Calculated properties

## Na$_{4}$BaAs$_{2}$ [R-3m, rhombohedral]
WC results
incompressibility: 28 GPa

## NaZr2BiTe2 [R-3m], at 3 GPa
r2SCAN meta-GGA results
lattice parameter a: 4.145 Å
c-axis length: 32.20 Å
calculated density: 6.965 g/cm^3
nearest-neighbor distance averaged over all atoms: 2.956 Å
shortest bond length from Na to its first coordination sphere: 3.108 Å
longest Na bond length in the first coordination shell: 3.108 Å

## Ba2NaO3 [Immm]
GAM results
formation energy: -1.65 eV/atom

## orthorhombic perovskite LaGaO$_{3}$, biaxial ε$_{∥}$ = -1.5%, (001) plane
HSE06 hybrid DFT results
theoretical bandgap energy: 5.37 eV
expt.: unstrained LaGaO3 (orthorhombic perovskite, Pnma): band gap = 4.4 eV

## La2Ag2O5 [C2/m]
r²SCAN+D4 results
near-Fermi-level density of states (DOS, window half-width ≈ 0.2 eV): 0.264 states/eV per atom

## W$_{3}$Pt$_{6}$CoCu$_{2}$ [Cmmm, orthorhombic]
DFT (PBEsol) results
ΔH$_{mix}$ relative to WPt$_{2}$Cu (P4/mmm) and WPt$_{2}$Co (P4/mmm): 21.45 meV per atom
Voigt-Reuss-Hill Poisson ratio ν$_{VRH}$: 0.299
polycrystalline longitudinal elastic wave velocity v$_{l}$: 4.765 km s⁻¹
isotropic aggregate V$_{S}$: 2.550 km s⁻¹
elastic Debye temperature θ$_{D}$: 350.6 K

## Nb$_{6}$WPt [I4/mmm, tetragonal]
MACE-MPA-0 (machine-learned potential) results
incompressibility: 228 GPa

## Mg$_{2}$La$_{2}$Li$_{2}$Si$_{3}$Ge [C2, monoclinic]
DFT (PBEsol) results
elastic Debye temperature θ$_{D}$: 375.4 K

## Li$_{3}$MoO$_{3}$F$_{3}$ [R3, rhombohedral], +2% (0001) biaxial strain, out-of-plane dimension fixed
r²SCAN+SOC results
theoretical minimum vertical band gap: 4.550 eV

## Sr$_{2}$ZnO$_{3}$ [Pnma, orthorhombic]
DFT (PBEsol) results
incompressibility: 96 GPa

## ordered MgS$_{0.5}$Te$_{0.5}$ [P3m1, trigonal], -1% uniaxial deformation along [0001]
DFT-LDA results
E$_{strained}$ − E$_{unstrained}$: 0.417 meV per atom
longitudinal stress in uniaxial tension (+) or compression (−): -0.475 GPa

## V$_{2}$Te [I4/mmm, tetragonal]
AM05 results
average volume per atom: 15.5 Å³ per atom

## Na$_{3}$LiCl$_{2}$I$_{2}$ [C2, monoclinic]
r2SCAN meta-GGA results
highest phonon frequency at q = 0 for the cell used in the calculation: 350.4 cm^-1
ΔH$_{mix}$ relative to Li$_{2}$ClI (I-42d) and Na$_{2}$ClI (I-42d): -0.431 meV per atom

## Li$_{4}$OCl$_{2}$ [I4/mmm, tetragonal]
DFT-LDA results
average electron effective mass: 0.56 mₑ

## MgSnPAs [Cc, monoclinic]
revPBE0 results
theoretical bandgap energy: 2.29 eV

## Au$_{2}$In$_{2}$SeS$_{3}$ [Cm, monoclinic]
DD-PBE0 results
theoretical minimum vertical band gap: 3.242 eV

## CdPbF$_{6}$ [R-3, rhombohedral], lattice fixed to that of ZnPbF$_{6}$
HLE17 results
theoretical bandgap energy: 3.59 eV

## InGaSSe [R3m, rhombohedral], biaxial ε$_{∥}$ = -1%, (0001) plane
r²SCAN+D3(BJ) results
lattice parameter a: 3.750 Å
c-axis length: 24.48 Å
calculated density: 4.939 g/cm^3
nearest-neighbor distance averaged over all atoms: 2.484 Å
shortest bond length from Se to its first coordination sphere: 2.586 Å
longest Se bond length in the first coordination shell: 2.586 Å

## Hg4SSeTe2 [#38]
DFT (PBEsol) results
Voigt–Reuss–Hill shear modulus: 12.74 GPa
Hill Young's modulus E$_{H}$: 35.07 GPa
Voigt-Reuss-Hill Poisson ratio ν$_{VRH}$: 0.377
polycrystalline longitudinal elastic wave velocity v$_{l}$: 2.856 km s⁻¹
isotropic aggregate V$_{S}$: 1.269 km s⁻¹
elastic Debye temperature θ$_{D}$: 136.2 K

## TiW3CN3 [P-6m2]
DFT (PBEsol) results
average volume per atom: 9.9 Å³ per atom

## LaY$_{2}$Au$_{2}$Zn [I4mm, tetragonal]
MACE-MPA-0 (machine-learned potential) results
Voigt–Reuss–Hill shear modulus: 20.20 GPa
Hill Young's modulus E$_{H}$: 54.94 GPa
highest phonon frequency at q = 0 for the cell used in the calculation: 138.8 cm^-1
ΔH$_{mix}$ relative to Y$_{3}$Au$_{2}$Zn (P4/mmm) and La$_{3}$Au$_{2}$Zn (P4/mmm): 16.97 meV per atom
Voigt-Reuss-Hill Poisson ratio ν$_{VRH}$: 0.360
polycrystalline longitudinal elastic wave velocity v$_{l}$: 3.256 km s⁻¹

## W3TaSi8 [P4/mmm]
DFT (PBEsol) results
C$_{33}$: 528.4 GPa
C$_{44}$: 210.2 GPa
Voigt-Reuss-Hill Poisson ratio ν$_{VRH}$: 0.175
polycrystalline longitudinal elastic wave velocity v$_{l}$: 6.932 km s⁻¹
isotropic aggregate V$_{S}$: 4.351 km s⁻¹
elastic Debye temperature θ$_{D}$: 597.5 K

## CaHfAu2 [P4/mmm]
PET-OMat-S (machine-learned potential) results
Voigt–Reuss–Hill shear modulus: 26.56 GPa
Hill Young's modulus E$_{H}$: 71.02 GPa
C$_{11}$: 96.21 GPa
C$_{12}$: 67.45 GPa
C$_{13}$: 52.55 GPa
C$_{33}$: 116.5 GPa

## TaW$_{3}$ [Immm, orthorhombic], biaxial ε$_{∥}$ = +1%, (001) plane
r2SCAN meta-GGA results
average volume per atom: 16.5 Å³ per atom

## BaLaN$_{4}$ [C2, monoclinic]
r2SCAN meta-GGA results
average volume per atom: 16.3 Å³ per atom

## Sr$_{2}$GeO$_{4}$ [I4/mmm, tetragonal], biaxial ε$_{∥}$ = -1%, (001) plane
RS-DDH results
theoretical minimum vertical band gap: 5.966 eV

## CdHgMn2Te4 [#156]
r2SCAN meta-GGA results
remark: not the ground state
min. optical phonon freq. at Γ (imag. as negative): 20.11 cm^-1

## Cd$_{3}$Nb$_{2}$O$_{8}$ [C2/m, monoclinic]
HSE06 hybrid DFT results
theoretical minimum vertical band gap: 4.845 eV

## SrPbF$_{6}$ [R-3, rhombohedral], strained +6.75% in shear between [1-100] and [11-20]
r2SCAN meta-GGA results
min. optical phonon freq. at Γ (imag. as negative): 26.21 cm^-1
relative permittivity ε$_{r}$ (electronic contribution, averaged over directions): 1.961
n$_{avg}$ (long-wavelength limit, mean over directions): 1.400

## Cu$_{2}$HgGeSe$_{2}$Te$_{2}$ [Fmm2, orthorhombic], biaxial ε$_{∥}$ = -0.8%, (010) plane
DFT (PBEsol) results
remark: without LO-TO splitting
highest-frequency Γ mode without LO–TO splitting: 243 cm^-1

## In$_{3}$AlNSb$_{3}$ [Amm2, orthorhombic]
HISS results
remark: without LO-TO splitting
highest-frequency Γ mode without LO–TO splitting: 475 cm^-1

## GaN [P4$_{2}$/mnm, tetragonal]
PET-OMAD-S (machine-learned potential) results
average volume per atom: 11.9 Å³ per atom
expt.: GaN (P63mc): volume = 11.52 Å³/atom (diffraction)